First-principles data

formula	symmetry	system	method	result	measured
ZnGeN2	P63/mmc	-	r²SCAN	volume per atom 13.4 Å³ per atom	ZnGeN2 (Pna21): volume = 11.40 Å³/atom (diffraction)
AgLu<sub>2</sub>AsSe<sub>2</sub>	I-4m2, #119	-	r2SCAN+SOC	electron band mass 0.88 m0	-
magnetite (iron(II,III) oxide)	Fd-3m, #227	-	r²SCAN	electronic DOS in a window of about ±0.4 eV centered on the Fermi energy 0.474 states/eV per atom; spin polarization near E<sub>F</sub> -99.89 %	-
BaCaIr2Ge6	Amm2	-	GGA-PBEsol	electronic DOS in a window of about ±0.2 eV centered on the Fermi energy 0.375 states/eV per atom; G<sub>VRH</sub> 44.14 GPa; E<sub>Hill</sub> 114.8 GPa; Poisson's ratio (Voigt–Reuss–Hill average) 0.300; polycrystalline longitudinal elastic wave velocity v<sub>l</sub> 4.319 km/s; polycrystalline shear wave velocity 2.308 km/s	-
W<sub>2</sub>Mo<sub>4</sub>RuRh	Pmmm, #47	-	PET-OMAD-S (machine-learned potential)	G<sub>VRH</sub> 96.72 GPa; E<sub>Hill</sub> 259.7 GPa; Poisson's ratio (Voigt–Reuss–Hill average) 0.343; polycrystalline longitudinal elastic wave velocity v<sub>l</sub> 5.537 km/s; polycrystalline shear wave velocity 2.710 km/s; Debye temperature derived from elastic moduli 367.0 K	-
In2Ga4AlSb7	Imm2	-	HSE06	computed energy band gap 0.70 eV	-
aluminum niobate (AlNbO<sub>4</sub>)	F-43m, #216	external pressure of 4 GPa	PET-OMAD-S+D3(BJ) (machine-learned potential)	volume per atom 22.7 Å³ per atom	-
HfTi<sub>2</sub>S<sub>6</sub>	P-31m, #162	using the HfNb<sub>2</sub>S<sub>6</sub> cell parameters	r2SCAN+D3(BJ)	average nearest-neighbour interatomic distance 2.434 Å; Ti-site bond length averaged over the 6 nearest neighbours 2.424 Å	-